We ran r2SCAN+SOC on MnSn2 [P4/mmm] (remark: not the ground state) and found that its magnetic moment is 1.30 μB/atom. When tetragonal Zr$_3$Pt$_4$Sb$_4$ [I-42m] is calculated with DFT-PBEsol, the Debye temperature derived from elastic moduli is 264.7 K. We ran DFT-r2SCAN on tetragonal Pb$_2$Fe$_2$OS$_2$F$_2$ [I4/mmm] ((001) in-plane biaxial strain of -3%, no out-of-plane cell relaxation) and found that its largest local spin magnetic moment μ$_{spin}$ is 3.356 Bohr magnetons, its ΔE vs. the undeformed cell is 24.34 meV atom⁻¹ and its average in-plane stress (σ$_{xx}$ + σ$_{yy}$)/2 (tensile > 0) is -8.482 GPa. When GaAl3N3P [Cm] (+1.5% biaxial strain in the (010) plane) is calculated with PET-MAD-S 1.6 (machine-learned potential), the lowest optical phonon frequency at Γ (imaginary shown as negative) is 160.3 cm⁻¹. We ran DFT-PBEsol on paramontroseite VO$_2$ ((001) in-plane biaxial strain of +2%, no out-of-plane cell relaxation) and found that its magnetic moment is 0.33 μB/atom. We ran PBE0 on trigonal RbKSeS [P3m1] (constrained to the CsKSeS lattice) and found that its computed E$_g$ (direct) is 2.909 eV. We ran SCAN+rVV10 on rhombohedral BaMgS$_2$O$_8$ [R-3] and found that its atomic volume is 12.3 Å³ per atom. When cubic AlTaO$_4$ [F-43m] is calculated with DFT (LDA), the average electronic part of the relative permittivity is 2.239, the orientationally averaged refractive index in the long-wavelength limit is 1.496 and the optical birefringence (extraordinary minus ordinary) is 0.000. We ran DFT-r2SCAN on α-CdP$_2$ (under biaxial strain of -2.4% in the (001) plane) and found that its atomic volume is 22.8 Å³ per atom. As measured, unstrained CdP2 (Pna21) has a volume of 23.07 Å³/atom (diffraction). When cubic Ba$_3$SrMg$_4$ [Im-3m] is calculated with DFT-r2SCAN, the bulk elastic modulus is 17 GPa. When AgSO3 [P21/m] is calculated with DFT-r2SCAN, the computed E$_g$ (direct) is 1.941 eV. We ran DFT (LDA) on monoclinic Sn$_4$Te$_4$SeS [P2/m] (remark: without LO-TO splitting) and found that its highest phonon wavenumber at q = 0 (without LO–TO splitting) is 176 cm⁻¹. We ran HSE06+BSE on zircon-type LuVO$_4$ [I4$_1$/amd] ((001) in-plane biaxial strain of +2.4%, no out-of-plane cell relaxation) (remark: doubtful) and found that its ground-state direct-exciton binding energy is 1.210 eV, its lowest bright exciton energy is 4.031 eV and its RI at 589 nm (incl. excitons) is 2.144. We ran DFT-PBEsol on monoclinic Sn$_5$Pb$_3$Si$_2$ [Cm] and found that its computed bandgap energy is 0.00 eV. When orthorhombic GaAl$_2$P$_3$ [Imm2] (under 8 GPa) is calculated with PBE0, the computed E$_g$ (direct) is 3.197 eV. When trigonal ScTlGeF$_6$ [P312] is calculated with DFT-r2SCAN, the computed bandgap energy is 4.63 eV. We ran DFT-r2SCAN on Cs2KI3 [P-3m1] and found that its atomic volume is 53.9 Å³ per atom. When FrRb2TaO4 [I-42m] is calculated with DFT (LDA), the atomic volume is 22.1 Å³ per atom. When tetragonal Sc$_4$In$_2$O [I4/mmm] is calculated with DFT-r2SCAN, the computed bandgap energy is 0.00 eV. We ran DFT-r2SCAN on hexagonal ScZr$_3$ [P-6m2] (constrained to the YZr$_3$ lattice) and found that its phonon contribution to the basal-plane electrical resistivity at 300 K is 81.88 micro-ohm cm, its phonon-induced electrical resistivity in the c direction at 300 K is 137.0 micro-ohm cm, its e-ph coupling constant is 0.560 and its average distance an electron travels between collisions at 300 K is 2.655 nm. When tetragonal LiSr$_2$AsO [P4/mmm] is calculated with HSE12s, the atomic volume is 21.0 Å³ per atom. When tetragonal Li$_2$BaSnO$_4$ [I-42m] is calculated with DFT-PBEsol, the G$_H$ is 31.24 GPa, the Young's modulus (Voigt–Reuss–Hill average) is 82.19 GPa, the elastic constant C$_{11}$ is 137.7 GPa, the elastic constant C$_{12}$ is 54.69 GPa and the elastic constant C$_{13}$ is 48.65 GPa. When rhombohedral Ga$_7$As$_3$Sb$_4$ [R3m] is calculated with DFT-r2SCAN, the formation energy is -0.29 eV atom⁻¹. When tetragonal AgHg$_2$InSe$_4$ [I-42m] is calculated with MS0, the computed bandgap energy is 0.00 eV.